Simulation summary

In2GaAlO6 (indium gallium aluminum oxide) (space group P-6m2, hexagonal)
functional: DFT-PBE
volume: 11.6 Å^3/atom

Al4N3Sb (space group P3m1, trigonal)
functional: DFT-r2SCAN
remark: doubtful: it includes the strain energy of another functional's geometry
E_form: -0.79 eV per atom

KLaHf2O6 (potassium lanthanum hafnium oxide) (space group Amm2, orthorhombic)
functional: LAK
calculated bandgap: 4.28 eV

Sn2SiC (space group R3m, rhombohedral)
functional: DFT-r2SCAN
DOS within ~0.2 eV of E_F: 0.410 states/eV per atom
average Fermi velocity: 7.302 10⁵ m/s

aluminium antimonide
functional: DFT (LDA)
G_H: 30.56 GPa
modulus of elasticity (Hill average): 77.66 GPa
single-crystal elastic constant C11: 84.47 GPa
single-crystal elastic constant C12: 42.33 GPa
single-crystal elastic constant C44: 39.22 GPa
experiment: shear modulus = 31.9 GPa, Young's modulus = 83 GPa (polycrystal, 298 K), C11 = 87.69 GPa (zinc blende, 300 K), C12 = 44.2 GPa (300 K), C44 = 41.6 GPa (300 K)

Nb-W-Mo compound Nb2W2Mo (space group I4/mmm, tetragonal), +4.5% biaxial strain in (001), no Poisson relaxation
functional: DFT-PBE
calculated bandgap: 0.00 eV

wurtzite cadmium(II) telluride (space group P63mc, hexagonal)
functional: optB88-vdW
bulk modulus K: 37 GPa
experiment: CdTe (phase not stated): bulk modulus = 42.4 GPa (298 K, adiabatic, from measured elastic constants)

CaZrCo4Si4 (calcium zirconium cobalt silicide) (space group C2/m, monoclinic), uniaxial strain ∥ [010]: -2.25%, transverse dimensions constant
functional: DFT (LDA)
remark: doubtful: the average over energy may be far from the value at the Fermi level itself, and can even change the other way
DOS within ~0.2 eV of E_F: 0.540 states/eV per atom

Co-Pt-Ni compound CoPtNi (space group Imm2, orthorhombic), uniaxially strained by +1.5% along [100]
functional: DFT-PBEsol
magnetic moment: 0.94 μ_B/atom

TiPtAl2 (space group Fm-3m), on the lattice of TiNiAl2
functional: DFT-r2SCAN
single-crystal elastic constant C12: 163.8 GPa
single-crystal elastic constant C44: 121.3 GPa
maximum site-projected spin moment: 1.426 μB
ν_H: 0.304
polycrystalline longitudinal sound velocity: 6.094 km/s
shear sound speed (polycrystalline): 3.235 km/s

Sc2SeTe2, 2D sheet
functional: DFT-r2SCAN
IP: 5.69 eV

WSe2, sheet
functional: HSEsol
calculated bandgap: 2.23 eV

AgCuHgI4 (space group P222), +0.8% biaxial strain in the (100) plane
functional: DFT-PBE
volume: 37.9 Å^3/atom

Ti2SiPb (space group P-6m2, hexagonal), -0.5% (0001) biaxial strain
functional: DFT-PBEsol
lattice strain perpendicular to the (0001) planes: 0.475 %

YZrPt4 (space group F-43m), at 15 GPa
functional: DFT (LDA)
DOS within ~0.2 eV of E_F: 0.572 states/eV per atom

Fe-Co compound Fe3Co (space group R-3m, rhombohedral), uniaxially strained by +1% along [11-20]
functional: DFT-PBE
volume: 10.8 Å^3/atom

Ta-Ag-Sn compound Ta3Ag3Sn2 (space group P4mm, tetragonal), in the unit cell of Zr3Ag3Sn2
functional: DFT-PBE
DOS within ~0.2 eV of E_F: 0.899 states/eV per atom

Mg4ZrN4 (magnesium zirconium nitride) (space group P-43m, cubic)
functional: DFT-PBE
hole eff. mass (directional harmonic avg.): 1.259 m₀

GeTi3O8 (space group C222)
functional: optB88-vdW
volume: 11.5 Å^3/atom

Ta-W-Cu-Al compound TaW2CuAl7 (space group Cm, monoclinic)
functional: DFT-PBE
remark: doubtful: the average over energy may be far from the value at the Fermi level itself, and can even change the other way
DOS within ~0.4 eV of E_F: 0.397 states/eV per atom

W3MoSe5Te3 (space group P3m1, trigonal), strained +1.5% in shear between [11-20] and [0001]
functional: rev-vdW-DF2
mean NN distance: 2.610 Å
shortest W–neighbor distance in the first coordination shell: 2.562 Å
longest center-to-vertex distance in the W coordination polyhedron: 2.717 Å

Hg2ZnTe3 (mercury zinc telluride) (space group Imm2, orthorhombic), uniaxially strained by -0.75% along [100]
functional: DFT-PBE
volume: 34.1 Å^3/atom

Sn3MgO4 (tin magnesium oxide), 2D sheet, in-plane ε_xx = ε_yy = +0.75%
functional: DFT (LDA)
calculated bandgap: 2.51 eV

SbVAs2F2 (space group P-6m2, hexagonal)
functional: DFT-r2SCAN
DOS within ~0.2 eV of E_F: 0.326 states/eV per atom

TaNbMo2P4 (space group P3m1)
functional: SevenNet-l3i5 (machine-learned potential)
bulk modulus K: 209 GPa

palladium
functional: PBE+SOC
DOS within ~0.2 eV of E_F: 2.044 states/eV per atom
average Fermi velocity: 2.918 10⁵ m/s
ħω_p (directional average): 7.174 eV
ρ × λ (directional average): 4.276 10⁻¹⁶ Ω m²
experiment: plasma energy = 6.5 eV (crystalline, Drude fit)

gallium monophosphide, +1.2% (001) biaxial strain
functional: RPBE+D3
electron effective mass m*: 0.10 m₀
experiment: unstrained GaP (zincblende, F-43m): electron mass = 0.35 m_e

HfTaN2 (hafnium tantalum nitride) (space group P4/mmm, tetragonal)
functional: DFT-PBEsol
DOS within ~0.2 eV of E_F: 0.377 states/eV per atom
average Fermi velocity: 9.749 10⁵ m/s

TiTaSi4 (space group F222), +4.5% uniaxial strain along [100]
functional: DFT-PBEsol
DOS within ~0.2 eV of E_F: 0.256 states/eV per atom
total energy per atom referenced to zero strain: 28.55 meV atom⁻¹
σ (uniaxial, tension positive): 13.72 GPa

Sr3ZrHfTiO9 (space group Amm2), +1.5% biaxial strain in the (100) plane, other dimensions held
functional: DFT-r2SCAN
electron effective mass m*: 0.86 m₀

Cu-Ag-Au-Sn compound CuAg2AuSn2 (space group P-3m1, trigonal)
functional: PET-OMat-S (machine-learned potential)
E_form: 0.08 eV per atom

ordered W0.5Mo0.5Se2 (space group P-6m2, hexagonal), +2% biaxial strain in (0001), no Poisson relaxation
functional: GW (G0W0 from PBE)
calculated bandgap: 1.19 eV
experiment: W0.5Mo0.5Se2 (monolayer, P63/mmc): optical gap = 1.57 eV (monolayer, 300 K, photoluminescence)